First-principles data

Au2Ni4In2BC (I4/mmm, #139) | SOGGA11 | average volume per atom 14.1 Å3/atom
SrCa2Ga3 (P4/mmm, #123) | WC | average volume per atom 25.2 Å3/atom
solid hydrogen peroxide (HO) (P4_12_12, #92), +0.8% isotropic strain within the (110) plane | LDA | average volume per atom 6.3 Å3/atom [lab value: unstrained HO (P41212): volume 8.24 Å³/atom (diffraction)]
ordered Mo0.25W0.75 (P2/m, #10) | PBEsol | average volume per atom 15.6 Å3/atom
CoCu2In2 (P3m1, #156), at a pressure of 16 GPa | HISS | average volume per atom 14.9 Å3/atom
MgPb4S5 (Immm) | r²SCAN | average volume per atom 25.0 Å3/atom
Cs2RbTlCl4 (I4/mmm, #139), under uniaxial strain of +1% in the [001] direction | PET-OMAD-S (machine-learned potential) | average volume per atom 37.5 Å3/atom
Ca2HgSi (Fm-3m, #225) | TPSS | average volume per atom 25.1 Å3/atom